compound	symmetry	system	theory	remark	result	measured
Sc3Zn4Si2	P-62m	-	PET-MAD-S 1.6 (machine-learned potential)	without LO-TO splitting	top zone-centre optical mode 332 cm⁻¹	-
ZrHfCa2SbP3	Pm	+0.5% equibiaxial strain in (001)	vdW-DF3-opt2	-	electronic DOS in a window of about ±0.2 eV centered on the Fermi energy 0.179 states/eV per atom	-
CuAuCa2P2	P-6m2	-	HSE06	doubtful	calculated smallest direct gap 0.307 eV	-
MgHfPd2	Fm-3m	+1% biaxial strain in the (111) plane	HSE06	-	calculated band gap 0.00 eV	-
WC-type NbN	P-6m2	-	PBEsol	doubtful	Drude ħω_p (c-axis component) 1.405 eV	NbN (Fm-3m): plasma energy 9.15 eV (film, Drude-Lorentz fit to a published dielectric function)
fluorine (F)	Fmmm	under 1 GPa	SevenNet-l3i5+D3(BJ) (machine-learned potential)	doubtful: it relaxed to a cell whose proportions differ from the given one's by over 8%	mean atomic volume 12.6 Å³/atom	-
GaYN2	P2/m	-	PBEsol	-	transverse elastic wave velocity in the polycrystal 3.455 km s⁻¹; elastic-constant Debye temperature TD 502.0 K	-
OsNaO3	R-3c	-	r2SCAN	without LO-TO splitting	top zone-centre optical mode 822 cm⁻¹	-
In2PSb	R3m	at 1.5 GPa	v2-sregTM	-	electronic DOS in a window of about ±0.2 eV centered on the Fermi energy 0.034 states/eV per atom	-
PdCo2FeN	P4/mmm	-	HSE06	without LO-TO splitting	top zone-centre optical mode 687 cm⁻¹	-
CsCl-type LiPd	Pm-3m	+3% biaxial strain in the (111) plane	r2SCAN	-	mean atomic volume 13.5 Å³/atom	unstrained LiPd (Pm-3m): volume 13.31 Å³/atom (diffraction)
thortveitite-type yttrium disilicate	-	-0.75% equibiaxial strain in (100)	M05-2X	-	calculated smallest direct gap 9.542 eV	-